Calculated properties

In the lab, Cs2AgBiBr6 (Fm-3m) shows a band gap of 2.1 eV (cubic double perovskite (elpasolite), powder, diffuse reflectance UV-vis).
Task: estimate the evGW0 result for cesium silver bismuth bromide double perovskite (r2SCAN+rVV10 optimized structure).
Answer: theoretical band gap 2.82 eV

Experiment gives VCl3 (R-3) a band gap of 2.08 eV (film, 1 layer, 4.3 K, scanning tunnelling spectroscopy).
Q: What does B3LYP give for rhombohedral vanadium(III) chloride (space group R-3)?
A: The theoretical band gap is 2.91 eV.